r2SCAN gives monoclinic copper scandium indium oxide (Cu3ScIn2O6) (C2/m) a mean atomic volume of 13.5 Å^3/atom. optB88-vdW predicts that monoclinic Ta-Nb compound TaNb3 (P2/m) has a min. optical phonon freq. at Γ (imag. as negative) of 96.09 cm-1. HSE06 gives tetragonal copper gallium iodide (CuGaI4) (I-4) a theoretical smallest direct gap of 3.189 eV. HSE06 gives rhombohedral In4GaP3Sb2 (R3m) (P = 8 GPa) a theoretical band gap Eg of 0.00 eV. WC predicts that orthorhombic zirconium niobium nitride (Zr3NbN2) (Amm2) (remark: doubtful: it includes the strain energy of another functional's geometry) has a formation energy per atom of -1.29 eV atom⁻¹. r2SCAN gives Y4GePTe2 (P2/m) a mass density of 5.529 g/cm³, an avg. NN distance rNN of 2.925 angstrom, a cell parameter a of 7.256 angstrom, a cell length b of 4.192 angstrom, a unit-cell edge length c of 7.458 angstrom and a β (conventional cell) of 109.0 deg. HSEsol predicts that rhombohedral Ga2TeSe (R3m) has a theoretical band gap Eg of 1.09 eV. Experiment gives GaTe0.5Se0.5 (alloy, monoclinic, C2/m) a band gap of 1.8 eV (nanostructure, photoluminescence). PBEsol predicts that Sr2OsRuFe2Si4 (C222) (remark: not the ground state) has a polycrystalline P-wave velocity of 5.010 km s⁻¹, a polycrystalline transverse sound velocity of 2.935 km s⁻¹ and an elastic Debye temperature θD of 376.6 K. PET-OMAD-S (machine-learned potential) gives trigonal GaB2NSb2 (P3m1) a formation energy per atom of 0.14 eV atom⁻¹. BEEF-vdW predicts that triclinic Ta-Zr compound Ta4Zr (P-1) has a mean atomic volume of 19.3 Å^3/atom. SevenNet-0 (machine-learned potential) predicts that tetragonal Ta-W compound TaW3 (P4/nmm) has a mean atomic volume of 16.6 Å^3/atom. r2SCAN predicts that rhombohedral Y-Pt-Cu compound Y2Pt3Cu (R-3m) has a density of electronic states g(E) within roughly 0.2 eV on either side of the Fermi level of 0.506 states/eV per atom, a ħω_p (directional average) of 4.086 eV, a basal-plane Drude plasma energy ħω_p of 3.544 eV, a c-axis Drude plasma frequency of 4.996 eV, a directionally averaged resistivity–mean free path product of 14.25 10⁻¹⁶ Ω m² and a basal-plane resistivity scaling figure of merit (ρ0λ) of 18.75 10⁻¹⁶ Ω m². SevenNet-l3i5 (machine-learned potential) gives tetragonal copper cadmium gallium selenide (CuCd2GaSe4) (I-4) ((110) biaxial strain, ε = -2.4%) an energy difference ΔE with respect to the unstrained lattice of 7.458 meV/atom and a half-trace of the in-plane stress tensor (compression negative) of -1.910 GPa. HSE06 predicts that monoclinic Mg4Zn2S4TeSe (Cm) has a theoretical band gap Eg of 3.53 eV. PET-OMat-S (machine-learned potential) predicts that tetragonal Sc-Hf-Cu compound ScHfCu2 (I4/mmm) has a min. optical phonon freq. at Γ (imag. as negative) of 80.48 cm-1. Stillinger-Weber (force field) predicts that monoclinic Cd4Hg2S3TeSe2 (Cm) has an isotropic shear modulus μ (Hill approximation) of 27.70 GPa, a Hill-averaged Young's modulus of 71.39 GPa, a Γ-point frequency of the computational cell's topmost phonon branch of 350.4 cm-1, an excess enthalpy over a mechanical mixture of Cm Cd4Hg2S3Te3 and Cm Cd4Hg2S3Se3 of 10.43 meV/atom, a Poisson's ratio from the Hill-averaged bulk and shear moduli of 0.288 and a polycrystalline P-wave velocity of 3.857 km s⁻¹. HISS+SOC predicts that orthorhombic Ta-Mo-W compound Ta3MoW4 (Cmmm) has a density of electronic states g(E) within roughly 0.2 eV on either side of the Fermi level of 0.447 states/eV per atom. PBEsol predicts that 2H-ScCuO2 (P6_3/mmc) has a min. optical phonon freq. at Γ (imag. as negative) of 52.08 cm-1. optB88-vdW gives triclinic AuSI (P-1) a mean atomic volume of 29.6 Å^3/atom. r2SCAN+D3(BJ) predicts that trigonal HfPtS3Te (P3m1) has a formation energy per atom of -1.12 eV atom⁻¹. PET-OMat-S (machine-learned potential) predicts that hexagonal magnesium aluminum boride (MgAl2B6) (P6/mmm) has a mean atomic volume of 8.8 Å^3/atom. PBEsol gives trigonal aluminum indium tungsten oxide (AlInWO6) (P312) ((10-10) biaxial strain, ε = +1%) an εs of 30.6. rigid-ion Morse (force field) gives tetragonal magnesium zinc oxide (Mg5ZnO6) (P4/mmm) (P = 6 GPa) a mean atomic volume of 9.1 Å^3/atom. PBEsol gives triclinic Al3Ga5C2O8 (P1) an εs of 7.2. LDA gives trigonal Sn3Ge3Si2 (P3m1) a density of electronic states g(E) within roughly 0.2 eV on either side of the Fermi level of 0.056 states/eV per atom, an isotropic shear modulus μ (Hill approximation) of 41.45 GPa, a Hill-averaged Young's modulus of 102.2 GPa, a C11 of 122.5 GPa, a C12 of 40.06 GPa and a C13 of 26.40 GPa. r2SCAN gives Cd3PBrI2 (Pm) a mean atomic volume of 35.5 Å^3/atom. PBEsol gives tetragonal Mg-Zr-Au compound MgZr2Au3 (P4/mmm) a density of electronic states g(E) within roughly 0.2 eV on either side of the Fermi level of 0.765 states/eV per atom. BEEF-vdW predicts that rhombohedral MgLu2SiO6 (R-3) has a formation energy per atom of -3.13 eV atom⁻¹. optB88-vdW gives orthorhombic Co-Pd-Ag-In compound CoPdAgIn (Pmmm) (lattice fixed to that of PtPdAgIn) a density of electronic states g(E) within roughly 0.2 eV on either side of the Fermi level of 0.885 states/eV per atom, a mean Fermi velocity ⟨vF⟩ of 1.909 10⁵ m/s, a spin polarisation in the vicinity of the Fermi level of -62.12 % and a maximum site-projected spin moment of 1.409 Bohr magnetons. PET-OMat-S (machine-learned potential) predicts that rhombohedral Ba-Au-Cu-Al compound Ba2AuCuAl6 (R-3m) has an isotropic shear modulus μ (Hill approximation) of 20.34 GPa, a Hill-averaged Young's modulus of 54.32 GPa, a C11 of 88.02 GPa, a C12 of 48.05 GPa, a C13 of 31.47 GPa and a C33 of 96.27 GPa. r2SCAN gives monoclinic Ta-Li compound Ta2Li (P2_1/m) a theoretical band gap Eg of 0.00 eV. TM gives hexagonal scandium monoantimonide (ScSb) (P6_3/mmc) a density of electronic states g(E) within roughly 0.2 eV on either side of the Fermi level of 0.106 states/eV per atom.